{"compound": "Sn2ZrSiO6", "space_group": "R3", "method": "optB86b-vdW", "remark": "doubtful: it includes the strain energy of another functional's geometry", "formation enthalpy [eV atom⁻¹]": -2.43}
{"compound": "TaNb2W2Mo", "space_group": "Cmmm, no. 65", "method": "HSE06", "formation enthalpy [eV atom⁻¹]": -0.06}
{"compound": "InAl3Sb3As", "space_group": "P3m1, no. 156", "method": "HSE06", "remark": "doubtful: it includes the strain energy of another functional's geometry", "formation enthalpy [eV atom⁻¹]": -0.29}
{"compound": "YScCu2", "space_group": "P4/mmm", "method": "LDA", "formation enthalpy [eV atom⁻¹]": -0.24}
{"compound": "TiCu5", "space_group": "Cmmm, no. 65", "method": "MACE-MPA-0 (machine-learned potential)", "formation enthalpy [eV atom⁻¹]": 0.00}
{"compound": "WRh2Cu", "space_group": "I4/mmm, no. 139", "method": "BLYP", "formation enthalpy [eV atom⁻¹]": -0.15}
{"compound": "SrSi2", "space_group": "R-3m", "method": "PET-OMat-S (machine-learned potential)", "formation enthalpy [eV atom⁻¹]": -0.35, "observed": "SrSi2 (I41/amd): formation enthalpy -120.9 kJ/mol (298 K, Knudsen effusion mass spectrometry and weight loss)"}
{"compound": "YNi2Cu4", "space_group": "I4/mmm", "method": "PBEsol", "formation enthalpy [eV atom⁻¹]": -0.17}
{"compound": "ordered Cd0.75Hg0.25Te", "space_group": "Pmm2, no. 25", "method": "r²SCAN+rVV10", "formation enthalpy [eV atom⁻¹]": -0.42}
{"compound": "Ba2AsPS6", "space_group": "R3, no. 146", "method": "mBEEF", "remark": "doubtful: it includes the strain energy of another functional's geometry", "formation enthalpy [eV atom⁻¹]": -1.20}
{"compound": "Mg3ZnSe4", "space_group": "Cm", "method": "HSE06", "formation enthalpy [eV atom⁻¹]": -1.27}
{"compound": "Pt2ZnCu5", "space_group": "I4/mmm, no. 139", "method": "PBEsol", "formation enthalpy [eV atom⁻¹]": -0.23}
{"compound": "Zn2GeSiAs4", "space_group": "I-42m", "method": "PBEsol", "formation enthalpy [eV atom⁻¹]": -0.12}
{"compound": "Sr3TiAl2O9", "space_group": "P-3m1, no. 164", "method": "rSCAN", "remark": "doubtful: it includes the strain energy of another functional's geometry", "formation enthalpy [eV atom⁻¹]": -3.13}
{"compound": "YCo4Sn", "space_group": "Cmmm, no. 65", "method": "HSE06", "formation enthalpy [eV atom⁻¹]": -0.37}
{"compound": "CsRb5Au4I2", "space_group": "C2, no. 5", "method": "HSE06", "formation enthalpy [eV atom⁻¹]": -0.70}